compound	space group	system	functional	result	expt.
monoclinic AsGeW (110) surface	C2/m, monoclinic	-	LDA	work function φ 5.11 eV	-
orthorhombic PVZr	Pnma, orthorhombic	-	r2SCAN+rVV10	volume per atom 15.2 Å^3/atom	volume = 15.39 Å³/atom (diffraction)
orthorhombic Mo<sub>16</sub>Ni<sub>31</sub>Ru	Fmm2, orthorhombic	-	r²SCAN	volume per atom 12.1 Å^3/atom	-
Hf2V2C3	C2/m	-	r²SCAN	volumetric mass density 9.73 g/cm³; E<sub>compound</sub> − E<sub>competing</sub> phases 25 meV/atom; cohesive energy 7.26 eV per atom; density of states at the Fermi energy 0.37 per eV per atom	-
rhombohedral Al<sub>15</sub>As<sub>4</sub>Sb<sub>12</sub>W	R3m, rhombohedral	-	r2SCAN+rVV10	modulus of elasticity in shear 30 GPa; Young's modulus E 77 GPa	-
tetragonal CuMg<sub>15</sub>S<sub>16</sub>	I4/mmm, tetragonal	-	r2SCANh	formation energy per atom -1.59 eV per atom	-
rhombohedral AgLaO<sub>2</sub>	R-3m, rhombohedral	-	B3LYP	formation energy per atom -2.47 eV per atom	-
Sr7Mn4GeSb4O24	P1	-	r²SCAN	modulus of elasticity in shear 75 GPa; Young's modulus E 189 GPa	-
HfOs	Pm-3m	(211) surface	r²SCAN	surface energy γ 3.08 J/m^2	-
Y8V7O28(PO4)	I-4	-	B3LYP	volume per atom 12.0 Å^3/atom	-
tetragonal CsRu<sub>2</sub>S<sub>2</sub>	I4/mmm, tetragonal	-	r2SCAN+rVV10	incompressibility 74 GPa	-
Mg4ZnSe5	R3m	-	r2SCAN+rVV10	volumetric mass density 3.67 g/cm³; E<sub>compound</sub> − E<sub>competing</sub> phases 26 meV/atom; cohesive energy 3.56 eV per atom	-